[SOGGA] orthorhombic C2Ge2Nb3Sn in #25: ΔE_f = 0.44 eV/atom
[PBEsol] CdTe5 in P2/m: bulk modulus = 45 GPa
[PBEsol] orthorhombic BaO4Y2 in #63, on the lattice of BaLa2O4 (remark: without LO-TO splitting): ω_max(Γ) = 470 cm⁻¹
[BLYP] c-BP, -3% biaxial strain in the (110) plane, other dimensions held: strain energy = 29.82 meV/atom, average in-plane stress (σ_xx + σ_yy)/2 (tensile > 0) = -13.83 GPa
[PBEsol] monoclinic ordered ZnSe0.5S0.5 in #8: mean atomic volume = 20.7 Å³ per atom
[rVV10] MgAu2F8 in C2/m (remark: without LO-TO splitting): ω_max(Γ) = 574 cm⁻¹
[r2SCAN] hexagonal Ni5Re in #189: density ρ = 12.00 g/cm³, mean nearest-neighbor separation = 2.497 Å, lattice constant a = 4.329 Å, cell parameter along the c axis = 4.089 Å, mean distance d_avg of the 12 nearest atoms from the Re site = 2.502 Å
[r2SCAN] Ca3GeO5 in P-43m: ε_s = 11.5
[PBEsol] triclinic AsS2Sc in #1 (remark: doubtful): ε_s = 17.2
[CHGNet 0.3.0 (machine-learned potential)] ReNi2 in Cmcm: mean atomic volume = 12.1 Å³ per atom
[r2SCAN+D4] tetragonal F4MgRbTl in #107, -1.2% biaxial strain in the (001) plane: lowest Γ-point phonon frequency excluding acoustic modes (imaginary reported as negative) = 56.51 cm⁻¹, mean high-frequency relative permittivity = 2.664, mean long-wavelength refractive index = 1.632, signed birefringence (n_ε − n_ω) = -0.060
[r2SCAN] monoclinic ordered Si0.5Sn0.25Ge0.25 in #9, -1% uniaxial strain along [001]: theoretical smallest valence-to-conduction band gap at the same k-point = 0.702 eV
[PBEsol] tetragonal BW2 in #140, -0.75% biaxial strain in the (110) plane: mean atomic volume = 12.0 Å³ per atom [measured: unstrained BW2 (I4/mcm): volume 12.26 Å³/atom (diffraction)]
[r2SCAN] trigonal AsB6P2Sb3 in #156, -2.4% biaxial strain in the (10-10) plane: cell parameter along the c axis = 16.91 Å, density ρ = 5.388 g/cm³, mean nearest-neighbor separation = 2.049 Å, min. B–1NN distance = 1.923 Å, longest B–neighbour distance in the first coordination sphere = 2.246 Å, relative change in the (10-10) interplanar spacing = 0.747 %
[PBEsol] KYSe2 in R3m: mean atomic volume = 28.3 Å³ per atom
[PBEsol] Ba2MgTe2F2 in P-4m2: lowest Γ-point phonon frequency excluding acoustic modes (imaginary reported as negative) = 58.28 cm⁻¹, mean high-frequency relative permittivity = 5.011, mean long-wavelength refractive index = 2.239, signed birefringence (n_ε − n_ω) = -0.187
[MACE-MPA-0 (machine-learned potential)] Hg2SiS4 in I-4: elastic tensor component C44 = 20.78 GPa, Poisson's ratio from the Hill-averaged bulk and shear moduli = 0.263, isotropic aggregate V_P = 3.126 km/s, v_t (polycrystal) = 1.772 km/s, Debye temperature from elastic wave velocities = 203.0 K
[PBEsol] orthorhombic MgO4SiZn in #36: mean atomic volume = 8.9 Å³ per atom
[vdW-DF3-opt2] triclinic BrIS2V in #2: mean atomic volume = 24.5 Å³ per atom
[LDA] Al in R-3m: mean atomic volume = 22.7 Å³ per atom [measured: Al (Fm-3m): volume 16.41 Å³/atom (diffraction)]
[TM] rhombohedral Pb3SeSn2Te4 in #166: mean atomic volume = 31.7 Å³ per atom
[PBEsol+D3] trigonal Bi2In3 in #164: theoretical band gap E_g = 0.00 eV
[r2SCAN] HfTi2MoN4 in P3m1: lattice constant a = 2.957 Å, cell parameter along the c axis = 10.71 Å, density ρ = 8.729 g/cm³, mean nearest-neighbor separation = 2.141 Å
[r2SCAN] cubic CdInLi2 in #216, on the lattice of Li2IrIn: total EPC strength λ = 0.269, average distance an electron travels between collisions at 300 K = 23.43 nm
[PET-OMat-S+D3(BJ) (machine-learned potential)] tetragonal S2Sn in #122 (remark: doubtful: it relaxed to a cell whose proportions differ from the given one's by over 8%): mean atomic volume = 26.4 Å³ per atom
[HSE06] orthorhombic Mg2PdPtSi4Sr2 in #21 (remark: without LO-TO splitting): ω_max(Γ) = 404 cm⁻¹
[PBEsol+DMFT] BaSrLaRuO6 in R3 (remark: not the ground state): maximum PM-phase persistent d-shell moment = 2.389 μB, max. instantaneous d moment = 2.701 μB
[r2SCAN] trigonal Rh9Ta2Zr in #164, +2% uniaxial strain along [11-20]: density of states N(E) averaged over approximately E_F ± 0.4 eV = 0.648 states/eV per atom, strain energy = 6.843 meV/atom, uniaxial stress (+ tensile, − compressive) = 7.236 GPa
[MS-B86bl] hexagonal AlNTi2 in #194: mean atomic volume = 13.2 Å³ per atom
[HSE06] tetragonal Ta3Tl in #123, at 3 GPa (remark: without LO-TO splitting): ω_max(Γ) = 191 cm⁻¹
[PBEsol] tetragonal BiBrCa4S2 in #139 (remark: doubtful): ε_s = 20.0
[WC] orthorhombic PTeTi in #71: density of states N(E) averaged over approximately E_F ± 0.2 eV = 0.123 states/eV per atom